DFT results

compound	symmetry	case	method	remark	result	measured
TiCo2CuGa2	Amm2, orthorhombic	-	PET-OMat-S (machine-learned potential)	-	θD^el 303.2 K	-
Cu2Al3	P-3m1, trigonal	-	HSE	-	computed electronic band gap 0.00 eV	-
Li2MnCl4	Cmmm, orthorhombic	-	SevenNet-l3i5 (machine-learned potential)	-	ΔEf -1.54 eV/atom	-
CuAuAgIn	P2_1/m, monoclinic	2/2 superlattice	vdW-DF2	-	average DOS within approximately ±0.4 eV of the Fermi level 0.307 states/eV per atom	-
Pt2SnGeO2	Pc, monoclinic	1/1 superlattice	HSE	-	ρ 11.30 g/cc; average nearest-neighbor distance 2.029 Å; unit-cell edge length a 5.670 Å; lattice parameter b 5.651 Å; unit-cell parameter c 5.626 Å; lattice angle β of the conventional cell 90.83 deg	-
C11b TaNi2	-	-	r²SCAN	-	ΔEf -0.31 eV/atom	-
PdAu	R-3m	4 + 4 superlattice	r2SCAN-L	-	average DOS within approximately ±0.4 eV of the Fermi level 0.835 states/eV per atom	-
Cs2Tl2NiPdSe4	Pmm2, orthorhombic	1/1 superlattice	GGA-PBEsol	-	ΔEf -0.56 eV/atom	-
Al2SbAs	Cmmm	3 + 3 superlattice	r²SCAN	-	strong-absorption onset (α = 10 μm⁻¹) 2.662 eV; reflectivity at 589 nm 31.86 %; real part of the complex refractive index at 589 nm 3.589; 589 nm extinction coefficient 0.083; real part of the complex refractive index at 193 nm 1.005; 193 nm extinction coefficient 2.462	-
MoWCo8Pt2	Pmn2_1, orthorhombic	2/2 superlattice	GGA-PBEsol	-	mean atomic volume 11.6 A^3/atom	-
MgPtAl	P63/mmc	-	WC+SOC	-	average DOS within approximately ±0.4 eV of the Fermi level 0.315 states/eV per atom	-
MnFeCoGa	I-4m2, tetragonal	3/3 superlattice	PET-OMat-S (machine-learned potential)	-	incompressibility 148 GPa	-
TaNi	Pmma, orthorhombic	-	r²SCAN	-	average DOS within approximately ±0.4 eV of the Fermi level 0.919 states/eV per atom	-
PtSiGe	P4/nmm	1 + 1 superlattice	OFR2	-	average DOS within approximately ±0.4 eV of the Fermi level 0.351 states/eV per atom	-
Cr2Co2SiGe	P-3m1, trigonal	2/2 superlattice	PET-OMat-S (machine-learned potential)	-	ΔEf -0.22 eV/atom	-
Mn4Al2InGa	P4/mmm	1 + 1 superlattice	HSE	-	computed electronic band gap 0.00 eV	-
molybdenum monophosphide (MoP)	P-6m2, hexagonal	-	GGA-PBEsol	-	mean atomic volume 14.2 A^3/atom	volume 14.35 Å³/atom (diffraction)
TiTaRe2Mo2	Pm, monoclinic	2/2 superlattice	TM	doubtful: it includes the strain energy of another functional's geometry	ΔEf -0.04 eV/atom	-
AlGaB2N3Sb	R3m, rhombohedral	2/2 superlattice	rev-vdW-DF2	doubtful: differences from other cells or methods may come from unequal k-meshes, smearings or other settings	average DOS within approximately ±0.4 eV of the Fermi level 0.114 states/eV per atom	-
Pd6SeS	C2/m, monoclinic	2/2 superlattice	r2SCAN+SOC	-	mean atomic volume 16.3 A^3/atom	-
NiPtAuZn	P4/mmm	1 + 1 superlattice	PBEsol+DMFT	-	computed electronic band gap 0.00 eV	-
Sr2Rh	Fm-3m	-	WC	doubtful: it includes the strain energy of another functional's geometry	ΔEf -0.09 eV/atom	-
A15 V3Ir	-	-	AM05	-	average DOS within approximately ±0.4 eV of the Fermi level 0.814 states/eV per atom	-
HfZrNi2Au2Si4	P-4m2, tetragonal	2/2 superlattice	HSE	-	computed electronic band gap 0.00 eV	-
MnSeTe	-	atomically thin sheet, two monolayers stacked with a 180° twist, selenium above selenium	HSE03	-	computed electronic band gap 0.00 eV	-
TaTiCo6	I4mm	1 + 1 superlattice	MACE-MPA-0 (machine-learned potential)	-	G_VRH 81.62 GPa; Young's modulus E in the Hill approximation 215.0 GPa; highest zone-center phonon frequency of the computed cell 249.9 cm⁻¹; VRH Poisson's ratio 0.317; isotropic aggregate VP 5.517 km/s; S-wave velocity of the polycrystalline material 2.854 km/s	-
columbite titanium(IV) oxide	-	-	r²SCAN	doubtful: two programs disagree under PBEsol	reflectivity at 589 nm 22.41 %; 193 nm extinction coefficient 1.180	-
MgGeSbAs	I2_12_12_1, orthorhombic	3/3 superlattice	HSE	-	CBM effective mass 0.09 mₑ	-
YSiGe	P6/mmm	3 + 3 superlattice	HSE	-	ΔEf -0.49 eV/atom	-
MgZnS2	P3m1, trigonal	2/2 superlattice	BLYP+U	-	hole conductivity effective mass (directional harmonic mean) 0.563 mₑ; G_VRH 25.75 GPa; Young's modulus E in the Hill approximation 66.88 GPa; VRH Poisson's ratio 0.299; isotropic aggregate VP 5.634 km/s; S-wave velocity of the polycrystalline material 3.019 km/s	-
PrCuO3	R-3c, rhombohedral	-	SevenNet-l3i5 (machine-learned potential)	-	ΔEf -1.94 eV/atom	-
BaZrAs2	P63/mmc	-	r²SCAN	-	mean atomic volume 26.8 A^3/atom	-